DFT results

[r²SCAN] Al₃NiHf₂ (R3̄m, No. 166): modulus of elasticity in shear = 104 GPa, modulus of elasticity = 251 GPa
[r²SCAN] ScTaC (Pmmn): modulus of elasticity in shear = 86 GPa, modulus of elasticity = 213 GPa
[r²SCAN] rocksalt SrSe (Fm3̄m, No. 225): modulus of elasticity in shear = 30 GPa, modulus of elasticity = 74 GPa
[r²SCAN] La5Sb3 (P63/mcm): modulus of elasticity in shear = 30 GPa, modulus of elasticity = 76 GPa
[r²SCAN] PbSiF₆ (R3̄m, No. 166): modulus of elasticity in shear = 27 GPa, modulus of elasticity = 72 GPa
[r²SCAN] ScSrSi₄N₇ (P6₃mc, No. 186): modulus of elasticity in shear = 132 GPa, modulus of elasticity = 324 GPa
[r2SCAN+U] Cr₂Ba₂TlF₁₁ (I4/mmm, No. 139): modulus of elasticity in shear = 13 GPa, modulus of elasticity = 35 GPa
[r2SCAN+rVV10] m-GaTe: modulus of elasticity in shear = 15 GPa, modulus of elasticity = 37 GPa
[r²SCAN] Ga4SnO8 (C2/m): modulus of elasticity in shear = 73 GPa, modulus of elasticity = 190 GPa
[r2SCAN+rVV10] Th₃CaN₄ (Pm3̄m, No. 221): modulus of elasticity in shear = 89 GPa, modulus of elasticity = 228 GPa
[r2SCAN+U] V₃InO₉ (C2/c, No. 15): modulus of elasticity in shear = 21 GPa, modulus of elasticity = 52 GPa
[r²SCAN] In₂MgCl₄ (Pbam, No. 55): modulus of elasticity in shear = 10 GPa, modulus of elasticity = 24 GPa
[r²SCAN] InAuSe₂ (I4̄2m, No. 121): modulus of elasticity in shear = 9 GPa, modulus of elasticity = 23 GPa
[r²SCAN] Fe₃Mo₂Si (P6₃/mmc, No. 194): modulus of elasticity in shear = 123 GPa, modulus of elasticity = 311 GPa
[r²SCAN] AlSr₃O₄F (I4/mcm, No. 140): modulus of elasticity in shear = 61 GPa, modulus of elasticity = 153 GPa
[r²SCAN] Al₄Hf₄C₇ (P3̄m1, No. 164): modulus of elasticity in shear = 157.8 GPa, modulus of elasticity = 379 GPa
[r²SCAN] FeSb₂ (Pnnm, No. 58): modulus of elasticity in shear = 64 GPa, modulus of elasticity = 152 GPa
[r²SCAN] K3Ir2H9 (P63/mmc): modulus of elasticity in shear = 11 GPa, modulus of elasticity = 29 GPa
[r²SCAN] IrMoSi (Pnma, No. 62): modulus of elasticity in shear = 136 GPa, modulus of elasticity = 351 GPa
[r²SCAN] AlCa₃Sb₃ (Pnma, No. 62): modulus of elasticity in shear = 27 GPa, modulus of elasticity = 65 GPa; vs expt.: shear modulus 24.6 GPa (polycrystal, 300 K, ultrasonic sound velocities)
[r²SCAN] Pd₁₂Y₂Ge₇ (P3̄, No. 147): modulus of elasticity in shear = 49 GPa, modulus of elasticity = 132 GPa
[r2SCAN+rVV10] ScAsTe (Pnma, No. 62): modulus of elasticity in shear = 50 GPa, modulus of elasticity = 124 GPa
[r²SCAN] Li4Sn3O8 (R-3m): modulus of elasticity in shear = 46 GPa, modulus of elasticity = 119 GPa
[r²SCAN] Nb₅Si₃ (I4/mcm, No. 140): modulus of elasticity in shear = 135 GPa, modulus of elasticity = 332 GPa; vs expt.: Young's modulus 330 GPa
[r²SCAN] ZrEr₃N₄ (Cmmm, No. 65): modulus of elasticity in shear = 156 GPa, modulus of elasticity = 373 GPa
[r²SCAN] chalcopyrite AgInS2 (I-42d): modulus of elasticity in shear = 15 GPa, modulus of elasticity = 41 GPa
[r2SCAN+rVV10] Zr₂Sr₃O₇ (I4/mmm, No. 139): modulus of elasticity in shear = 82 GPa, modulus of elasticity = 206 GPa
[r²SCAN] GaMn₅ (Cmmm, No. 65): modulus of elasticity in shear = 54 GPa, modulus of elasticity = 132 GPa
[r²SCAN] V₂LiN₃ (P6₃/mcm, No. 193): modulus of elasticity in shear = 171 GPa, modulus of elasticity = 417 GPa
[r²SCAN] Fe4Co (Cmmm): modulus of elasticity in shear = 92 GPa, modulus of elasticity = 237 GPa
[r²SCAN] AlY₃N (Pm3̄m, No. 221): modulus of elasticity in shear = 72 GPa, modulus of elasticity = 172 GPa
[r²SCAN] Al₃Ni (Pnma, No. 62): modulus of elasticity in shear = 74 GPa, modulus of elasticity = 185 GPa; vs expt.: Young's modulus 143 GPa